C6H4ClN3O5 (P21/c): theory against experiment

Volume. Experiment gives 12.00 Å³/atom (293 K, diffraction). Calculations give 11.08 Å³/atom with r²SCAN+rVV10.